{"compound": "zinc-blende GaN", "space_group": "F-43m", "system": "at 4 GPa", "method": "GFN1-xTB (tight binding)", "remark": "without LO-TO splitting", "ω_max(Γ) [cm-1]": 434, "experimental value": "GaN (F-43m) at ambient pressure: highest zone-centre phonon = 552 cm⁻¹"}